Computed values

With HSEsol, we obtain for GaAl4PSb4 (space group R3m) (+1% biaxial strain in the (0001) plane) a calculated smallest direct gap of 0.707 eV.
In the lab, KTaO3 (Pm-3m) shows a smallest direct gap of 4.35 eV (single crystal, spectroscopic ellipsometry). Calculations on KTaO3 (potassium tantalum oxide) (space group Cmmm) with HSE06 yield a calculated smallest direct gap of 3.730 eV.
Calculations on LaBiGa2O6 (space group R3) with SG4 yield a calculated band gap of 3.0 eV.
With HSEsol, we obtain for FeMn3Al2 (space group P4/mmm) a calculated band gap of 0.0 eV.